Calculated properties

r²SCAN gives HgMg2S4Zn in P3m1 an a-axis length of 3.995 Å, a c-axis lattice parameter of 13.12 Å, a D_calc of 4.055 g/cc and a mean nearest-neighbour (NN) spacing of 2.424 Å.

r²SCAN gives Cr2MoNb2Ta in Cmmm ((010) biaxial strain, ε = -2.4%) an a-axis length of 3.094 Å, a lattice constant b of 4.670 Å, a c-axis lattice parameter of 12.49 Å, a D_calc of 10.43 g/cc, a mean nearest-neighbour (NN) spacing of 2.560 Å and a min. Ta–1NN distance of 2.546 Å.

r²SCAN predicts that MgGa2GeN4 in I-4 has an a-axis length of 4.506 Å, a c-axis lattice parameter of 9.097 Å, a D_calc of 5.258 g/cc and a mean nearest-neighbour (NN) spacing of 1.919 Å.

r²SCAN predicts that Ge2SiSn in Pmm2 has an a-axis length of 4.114 Å, a lattice constant b of 4.134 Å, a c-axis lattice parameter of 5.858 Å, a D_calc of 4.867 g/cc, a mean nearest-neighbour (NN) spacing of 2.492 Å and a min. Si–1NN distance of 2.451 Å.

r²SCAN gives As2Ga4InSb3 in R3m (-0.75% [0001] uniaxial strain) an a-axis length of 4.278 Å, a c-axis lattice parameter of 51.90 Å, a D_calc of 5.503 g/cc, a mean nearest-neighbour (NN) spacing of 2.557 Å, a min. In–1NN distance of 2.627 Å and a distance from In to its farthest first-shell neighbor of 2.822 Å.

r²SCAN predicts that As2Nb3P2Ta in Cm ((001) biaxial strain, ε = -1.2%) has an a-axis length of 11.94 Å, a lattice constant b of 3.347 Å, a c-axis lattice parameter of 6.868 Å, a D_calc of 8.455 g/cc, a mean nearest-neighbour (NN) spacing of 2.543 Å and a min. Nb–1NN distance of 2.515 Å.

r²SCAN gives RhCu2In in P4/mmm (-1.2% uniaxial strain along [001]) an a-axis length of 3.812 Å, a c-axis lattice parameter of 3.889 Å, a D_calc of 10.13 g/cc, a mean nearest-neighbour (NN) spacing of 2.695 Å, a min. Cu–1NN distance of 2.695 Å and a distance from Cu to its farthest first-shell neighbor of 2.723 Å.

r²SCAN predicts that BrH4ILi2O2 in Pmm2 (+0.5% [001] uniaxial strain) has an a-axis length of 4.203 Å, a lattice constant b of 6.184 Å, a c-axis lattice parameter of 5.488 Å, a D_calc of 2.989 g/cc, a mean nearest-neighbour (NN) spacing of 1.503 Å and a min. Li–1NN distance of 2.033 Å.

As measured, Mo2O8Zr (Pmn21) has a = 5.88, b = 7.316, c = 9.139 Å (diffraction, on the paper's own axes). As measured, unstrained Mo2O8Zr (monoclinic, C2/c) has a density of 4.771 g/cm³ (powder, X-ray density, X-ray diffraction). r²SCAN predicts that LT-Mo2O8Zr ((001) biaxial strain, ε = +0.8%) has an a-axis length of 5.956 Å, a lattice constant b of 7.399 Å, a c-axis lattice parameter of 9.146 Å, a D_calc of 3.387 g/cc, a mean nearest-neighbour (NN) spacing of 1.783 Å and a min. O–1NN distance of 1.690 Å.

r²SCAN gives N2Zr3 in R-3m (-1.2% [1-100] uniaxial strain) an a-axis length of 3.238 Å, a c-axis lattice parameter of 23.73 Å, a D_calc of 6.925 g/cc, a mean nearest-neighbour (NN) spacing of 2.280 Å, a min. N–1NN distance of 2.277 Å and a distance from N to its farthest first-shell neighbor of 2.310 Å.

In experiments on Ir3V (Pm-3m), a = 3.81 Å (diffraction). r²SCAN predicts that L12 Ir3V has an a-axis length of 3.816 Å, a D_calc of 18.75 g/cc, a mean nearest-neighbour (NN) spacing of 2.698 Å and a mean interatomic distance between vanadium and its 12 nearest neighbouring atoms of 2.698 Å.

r²SCAN predicts that MgLa2 in Cmcm (+0.5% biaxial strain in the (001) plane) has an a-axis length of 3.991 Å, a lattice constant b of 18.00 Å, a c-axis lattice parameter of 5.710 Å, a D_calc of 4.891 g/cc, a mean nearest-neighbour (NN) spacing of 3.441 Å and a min. La–1NN distance of 3.428 Å.

r²SCAN gives B3P2Sb in P3m1 ((0001) biaxial strain, ε = +1%) an a-axis length of 3.417 Å, a c-axis lattice parameter of 8.303 Å, a D_calc of 4.276 g/cc, a mean nearest-neighbour (NN) spacing of 2.000 Å, a min. P–1NN distance of 1.923 Å and a distance from P to its farthest first-shell neighbor of 2.071 Å.

r²SCAN predicts that ILi2LuO6 in R-3 (at 8 GPa) has an a-axis length of 5.031 Å, a c-axis lattice parameter of 14.50 Å, a D_calc of 6.454 g/cc, a mean nearest-neighbour (NN) spacing of 1.899 Å and a ⟨d⟩ from the Lu site to its 6 NNs of 2.176 Å.

r²SCAN predicts that CdPbSe2 in R-3m (-1% [0001] uniaxial strain) has an a-axis length of 4.209 Å, a c-axis lattice parameter of 20.35 Å, a D_calc of 7.620 g/cc, a mean nearest-neighbour (NN) spacing of 2.919 Å, a min. Pb–1NN distance of 3.062 Å and a distance from Pb to its farthest first-shell neighbor of 3.062 Å.

HSE06 gives Ba2LaO6Ta in C2/m an a-axis length of 10.51 Å, a lattice constant b of 6.085 Å, a c-axis lattice parameter of 6.148 Å, a D_calc of 7.133 g/cc, a mean nearest-neighbour (NN) spacing of 2.175 Å and a lattice angle β of the conventional cell of 125.1 deg.

r²SCAN predicts that AlGaSe3TeZn in P1 has an a-axis length of 5.686 Å, a lattice constant b of 5.711 Å, a c-axis lattice parameter of 6.802 Å, a D_calc of 4.818 g/cc and a mean nearest-neighbour (NN) spacing of 2.450 Å.

PBEsol predicts that HfRh2Zn in Immm has an a-axis length of 4.379 Å, a lattice constant b of 4.382 Å, a c-axis lattice parameter of 6.199 Å, a D_calc of 12.55 g/cc, a mean nearest-neighbour (NN) spacing of 2.682 Å and a mean interatomic distance between hafnium and its 8 nearest neighbouring atoms of 2.683 Å.

r²SCAN gives La6O2Pb3 in I4/mmm an a-axis length of 4.938 Å, a c-axis lattice parameter of 26.81 Å, a D_calc of 7.554 g/cc and a mean nearest-neighbour (NN) spacing of 2.733 Å.

When HgTe (F-43m) is measured, a = 6.462 Å (zincblende, 298 K) and the density is 8.079 g/cm³ (single crystal, 290 K). r²SCAN predicts that HgTe in F-43m has an a-axis length of 6.578 Å, a D_calc of 7.660 g/cc, a mean nearest-neighbour (NN) spacing of 2.848 Å, a min. Hg–1NN distance of 2.848 Å and a distance from Hg to its farthest first-shell neighbor of 2.848 Å.

r²SCAN gives LuSiS in P4/nmm an a-axis length of 3.616 Å, a c-axis lattice parameter of 8.664 Å, a D_calc of 6.891 g/cc, a mean nearest-neighbour (NN) spacing of 2.634 Å and a mean interatomic distance between silicon and its 4 nearest neighbouring atoms of 2.557 Å.

PBEsol gives AuGeTe4 in C2/m ((010) biaxial strain, ε = -1.2%) an a-axis length of 12.48 Å, a lattice constant b of 4.229 Å, a c-axis lattice parameter of 7.000 Å, a D_calc of 8.419 g/cc, a mean nearest-neighbour (NN) spacing of 2.795 Å and a min. Te–1NN distance of 2.757 Å.

HSE06 predicts that Pb4SnTe5 in I4/mmm has an a-axis length of 4.588 Å, a c-axis lattice parameter of 32.44 Å, a D_calc of 7.712 g/cc and a mean nearest-neighbour (NN) spacing of 3.224 Å.

r²SCAN gives I4K2NaRb in P2/m an a-axis length of 8.598 Å, a lattice constant b of 4.967 Å, a c-axis lattice parameter of 8.648 Å, a D_calc of 3.308 g/cc, a mean nearest-neighbour (NN) spacing of 3.457 Å and a lattice angle β of the conventional cell of 109.3 deg.

PBEsol predicts that FePb2 in Fmmm has an a-axis length of 5.453 Å, a lattice constant b of 9.611 Å, a c-axis lattice parameter of 9.660 Å, a D_calc of 12.34 g/cc and a mean nearest-neighbour (NN) spacing of 2.836 Å.

r²SCAN predicts that Cd3S2Te4Zn3 in P3m1 has an a-axis length of 4.305 Å, a c-axis lattice parameter of 21.38 Å, a D_calc of 5.362 g/cc and a mean nearest-neighbour (NN) spacing of 2.581 Å.

r²SCAN predicts that Cu4Pd in I4/m (+0.75% [001] uniaxial strain) has an a-axis length of 5.745 Å, a c-axis lattice parameter of 3.702 Å, a D_calc of 9.802 g/cc, a mean nearest-neighbour (NN) spacing of 2.522 Å, a min. Pd–1NN distance of 2.586 Å and a distance from Pd to its farthest first-shell neighbor of 2.601 Å.

Measurements on unstrained MnAlGe (P4/nmm) find a = 3.914, c = 5.933 Å (diffraction). Measurements on unstrained MnAlGe (tetragonal, P4/nmm) find a density of 5.65 g/cm³. r²SCAN gives Cu2Sb-type MnAlGe in P4/nmm (-1% uniaxial strain along [001]) an a-axis length of 3.868 Å, a c-axis lattice parameter of 5.918 Å, a D_calc of 5.796 g/cc, a mean nearest-neighbour (NN) spacing of 2.507 Å, a min. Mn–1NN distance of 2.553 Å and a distance from Mn to its farthest first-shell neighbor of 2.735 Å.

r²SCAN gives CoFeZr4 in I422 an a-axis length of 6.259 Å, a c-axis lattice parameter of 5.676 Å, a D_calc of 7.165 g/cc, a mean nearest-neighbour (NN) spacing of 2.703 Å and a mean interatomic distance between iron and its 10 nearest neighbouring atoms of 2.730 Å.

In experiments on FeNiPt2 (ferronickelplatinum, P4/mmm), the density is 15.39 g/cm³. r²SCAN gives FeNiPt2 in Cmmm an a-axis length of 5.452 Å, a lattice constant b of 5.455 Å, a c-axis lattice parameter of 3.639 Å, a D_calc of 15.49 g/cc, a mean nearest-neighbour (NN) spacing of 2.651 Å and a mean interatomic distance between iron and its 12 nearest neighbouring atoms of 2.676 Å.

Experimentally, BaO3Sn (Pm-3m) has a = 4.11 Å (cubic) and a density of 7.24 g/cm³. r²SCAN gives cubic BaO3Sn an a-axis length of 4.136 Å, a D_calc of 7.137 g/cc, a mean nearest-neighbour (NN) spacing of 2.239 Å and a mean interatomic distance between tin and its 6 nearest neighbouring atoms of 2.068 Å.

r²SCAN predicts that HfRu3Zr2 in P4/mmm has an a-axis length of 3.247 Å, a c-axis lattice parameter of 9.758 Å, a D_calc of 10.72 g/cc, a mean nearest-neighbour (NN) spacing of 2.810 Å and a mean interatomic distance between ruthenium and its 8 nearest neighbouring atoms of 2.814 Å.